| Compound | Symmetry | System | Method | Remark | Result | lab value |
|---|---|---|---|---|---|---|
| tetragonal Co2VSi2 | I4/mmm | - | HSE12s | - | density of states within about 0.2 eV of the Fermi energy 0.329 states/eV per atom | - |
| cubic MgCd3S4 | P-43m | - | r2SCAN+D3(BJ)-ATM | - | volume 24.4 Å^3/atom | - |
| tetragonal PbS2 | P4_2/mnm | - | r2SCAN | - | volume 26.7 Å^3/atom | - |
| monoclinic GeSiN2O | Cc | in the unit cell of TiSiN2O | r2SCAN | - | average nearest-neighbour interatomic distance 1.723 Å; ⟨dNN⟩ (Ge site, 4-fold coordination) 1.847 Å | - |
| monoclinic Sr4O3F2 | C2/m | - | PBEsol | - | bulk modulus B0 67 GPa | - |
| Ir3Co | Pm-3m | on the lattice of Ir3Rh | r2SCAN | - | lowest optical phonon frequency at Γ (imaginary shown as negative) 96.19 1/cm | - |
| triclinic SeAt | P-1 | - | BEEF-vdW | - | lowest optical phonon frequency at Γ (imaginary shown as negative) 38.75 1/cm | - |
| orthorhombic AgTlTe | Pnma | under biaxial strain of +0.8% in the (001) plane | PET-OMat-S (machine-learned potential) | - | volume 29.1 Å^3/atom | unstrained AgTlTe (Pnma): volume 27.63 Å³/atom (diffraction) |
| fcc Ir | Fm-3m | -2.25% uniaxial deformation along [111] | r2SCAN | - | calculated band gap 0.00 eV | unstrained Ir (fcc, Fm-3m): band gap 0 eV (a metal, no gap) |
| hexagonal NaAgTe | P6_3/mmc | - | PBEsol | - | Hill shear modulus 13.45 GPa; polycrystalline Young's modulus (Hill) 35.29 GPa; elastic stiffness coefficient c11 92.32 GPa; elastic stiffness coefficient c12 54.64 GPa; elastic stiffness coefficient c13 16.60 GPa | - |
| trigonal NiCuBi2 | P-3m1 | - | LDA | - | density of states within about 0.2 eV of the Fermi energy 0.420 states/eV per atom; mean Fermi velocity ⟨vF⟩ 7.032 10⁵ m/s | - |
| orthorhombic Zr3GaN | Cmcm | - | PET-OMat-S (machine-learned potential) | - | ΔEf -1.10 eV atom⁻¹ | - |
| B3 ZnO | - | under uniaxial strain of +4.5% in the [001] direction, other dimensions fixed | Tersoff (force field) | - | strain energy 14.95 meV atom⁻¹; σ_uniaxial (tensile > 0) 8.924 GPa | - |
| tetragonal MgZnSe2 | P-4m2 | under biaxial strain of +1.5% in the (001) plane | r2SCAN | - | volume 24.7 Å^3/atom | - |
| CsRbPdH4 | Pmmm | - | N12 | doubtful | hole effective mass (harmonic mean over directions) 0.897 m_e | - |
| Y2Cu2In | Immm | - | PBEsol | - | longitudinal wave velocity of the polycrystalline aggregate 4.231 km s⁻¹; polycrystalline shear wave velocity 2.111 km s⁻¹; θD from the mean sound velocity 257.9 K | - |
| cubic LiZrRuSb | F-43m | - | PBEsol | - | lowest optical phonon frequency at Γ (imaginary shown as negative) 175.1 1/cm; average electronic part of the relative permittivity 18.29; mean long-wavelength refractive index 4.277; birefringence (ne − no) 0.000 | - |
| monoclinic TaAsS | P2_1/c | - | PBEsol | - | density of states within about 0.4 eV of the Fermi energy 0.553 states/eV per atom; Hill shear modulus 33.68 GPa; polycrystalline Young's modulus (Hill) 89.55 GPa; ν_VRH 0.329; longitudinal wave velocity of the polycrystalline aggregate 3.846 km s⁻¹; polycrystalline shear wave velocity 1.940 km s⁻¹ | - |
| orthorhombic HfRhPtPd | Pmmm | - | r2SCAN | - | ΔEf -0.96 eV atom⁻¹ | - |
| hexagonal RbAcS2 | P6_3/mmc | - | SevenNet-0 (machine-learned potential) | - | Hill shear modulus 16.14 GPa; polycrystalline Young's modulus (Hill) 39.72 GPa; elastic stiffness coefficient c11 55.60 GPa; elastic stiffness coefficient c12 15.99 GPa; elastic stiffness coefficient c13 10.53 GPa; elastic stiffness coefficient c33 39.84 GPa | - |
| tetragonal MgTaRh2 | P4/mmm | - | r2SCAN | - | density of states within about 0.2 eV of the Fermi energy 0.756 states/eV per atom; mean Fermi velocity ⟨vF⟩ 3.534 10⁵ m/s | - |
| monoclinic Cd3ZnSe3Te | Cm | under 3 GPa | r2SCAN | - | volume 27.2 Å^3/atom | - |
| monoclinic YCuAl | C2/m | - | vdW-DF2 | - | ΔEf -0.47 eV atom⁻¹ | - |
| InAlPAs | P3m1 | -4.5% uniaxial strain along [1-100] | N12 | - | volume 23.1 Å^3/atom | - |
| tetragonal Sr2Ga3Al5 | P-4m2 | - | PBEsol | - | lowest optical phonon frequency at Γ (imaginary shown as negative) 46.19 1/cm; basal-plane resistivity due to electron-phonon scattering at 300 K 16.73 micro-ohm cm; e-ph resistivity at 300 K (I ∥ c) 72.94 micro-ohm cm; λ 0.337; electronic mean free path ℓ at 300 K 10.13 nm | - |
| rhombohedral KBiSTe | R3m | - | AFQMC | - | cohesive energy (E_coh) 3.015 eV atom⁻¹ | - |
| tetragonal Pd3Au | I4/mmm | under 2 GPa | r2SCAN | - | density of states within about 0.2 eV of the Fermi energy 1.492 states/eV per atom; mean Fermi velocity ⟨vF⟩ 2.488 10⁵ m/s | - |
| tetragonal AgMg2AlO4 | I-42m | - | HSE06 | - | calculated band gap 2.69 eV | - |
| tetragonal FeO | P4_2/mmc | in the unit cell of CuO | PBEsol | - | lowest optical phonon frequency at Γ (imaginary shown as negative) 173.3 1/cm | - |
| In4AlSb5 | I-4m2 | - | HSE06 | - | calculated lowest direct band-gap energy E_dir 0.632 eV; hole effective mass (harmonic mean over directions) 0.087 m_e | - |
| trigonal Pb3SSe2 | P-3m1 | - | LDA | - | bulk modulus B0 60 GPa | - |
| Na2CaGeCl6 | R3 | at 0.5 GPa | HSE06+BSE | - | binding energy of the first direct exciton 0.859 eV; photon energy of the first optically allowed exciton resonance 4.243 eV; BSE refractive index at 589 nm 2.016 | - |